Computed values

r2SCAN meta-GGA gives monoclinic Ta₄WTi₂C₇ (Cm) (-1.6% (001) biaxial strain) an E_strain of 11.99 meV atom⁻¹ and an average of the two in-plane principal stresses (tension taken as positive) of -11.17 GPa.

GGA-PBE predicts that Pb2TiRuO6 (Pmm2) has an average volume per atom of 12.7 Å^3/atom.

GGA-PBEsol predicts that CdHgSSe (P3m1) (remark: doubtful) has an elastic constant C44 of 12.65 GPa, a VRH Poisson's ratio of 0.381, an isotropic aggregate V_P of 3.375 km/s, a polycrystalline transverse sound velocity of 1.480 km/s and an elastic Debye temperature θ_D of 166.1 K.

MACE-MPA-0 (machine-learned potential) gives rhombohedral ScAl₂InO₆ (R3) a formation energy from the elements of -2.88 eV atom⁻¹.

GGA-PBE gives orthorhombic In₂GaNAs₂ (Imm2) a frequency of the lowest Γ-point optical mode (negative values denote imaginary frequencies) of 47.53 cm⁻¹.

DFT-LDA gives NbNH (Pmn21) an average volume per atom of 9.1 Å^3/atom.

SevenNet-l3i5 (machine-learned potential) predicts that tetragonal TiVO₄ (P4̄2₁m) has an average volume per atom of 10.5 Å^3/atom.

HSE06 hybrid DFT predicts that tetragonal magnesium oxide (P4/nmm) has a theoretical bandgap energy of 3.21 eV. As measured, MgO (rock-salt, Fm-3m) has a band gap of 7.8 eV (approximate).

PET-MAD-S 1.6 (machine-learned potential) gives rhombohedral CdZnSeTe (R3m) (+1.6% (0001) biaxial strain) a frequency of the lowest Γ-point optical mode (negative values denote imaginary frequencies) of 40.35 cm⁻¹.

GGA-PBEsol predicts that monoclinic Ir₂PtNiSi₄ (Pm) (+1.2% (100) biaxial strain) has a theoretical bandgap energy of 0.00 eV.

Stillinger-Weber (force field) gives monoclinic Cd₃HgSTe₃ (Pm) (+0.5% (100) biaxial strain) an average volume per atom of 31.6 Å^3/atom.

GGA-PBE gives wurtzite CdSe (P63mc) (+2.4% biaxial strain in the (0001) plane) an average volume per atom of 30.7 Å^3/atom. Measurements on unstrained CdSe (P63mc) find a volume of 28.05 Å³/atom (diffraction).

LAK predicts that Ta5NbN3 (Cm) (+2% biaxial strain in the (001) plane) has a N(E) within ~0.2 eV of E_F of 0.330 states/eV per atom.

PET-OMat-S (machine-learned potential) predicts that Sn2CGe (P3m1) has a formation energy from the elements of 0.64 eV atom⁻¹.

HSE06 hybrid DFT predicts that LiF (Fm-3m) has a theoretical direct band gap of 12.18 eV. In experiments on it, the band gap is 13.6 eV (direct).

GGA-PBE gives orthorhombic GaAl₂BN₄ (Aem2) an effective mass of electrons of 0.47 m₀.

GGA-PBE predicts that monoclinic GeSi₄C₅ (Cm) (under 4 GPa pressure) (remark: doubtful) has an effective mass of electrons of 0.30 m₀.

AM05 gives LiZn (R-3m) (at 1.5 GPa) an average volume per atom of 13.4 Å^3/atom. As measured, LiZn (Fd-3m) at ambient pressure has a volume of 15.14 Å³/atom (diffraction).

GGA-PBE gives GeSiO4 (C2) (-1.6% biaxial strain in the (001) plane) (remark: doubtful) a hole effective mass (harmonic mean over directions) of 3.287 m₀.

MACE-MPA-0 (machine-learned potential) predicts that rhombohedral TaNbMo₃Mn (R3m) has an incompressibility of 191 GPa.

GGA-PBE gives MgZnO2 (P-4m2) (remark: without LO-TO splitting) a highest phonon wavenumber at q = 0 (without LO–TO splitting) of 517 cm⁻¹.

PET-MAD-S 1.6 (machine-learned potential) gives rhombohedral silver bismuth selenide (R3̄m) an average volume per atom of 24.9 Å^3/atom. Experimentally, it has a volume of 24.77 Å³/atom (diffraction).

PBE+D3(BJ) gives trigonal HfSnSSe₃ (P3m1) a theoretical direct band gap of 0.942 eV.

r2SCAN meta-GGA gives monoclinic germanium dioxide (Cc) an effective mass of electrons of 0.49 m₀.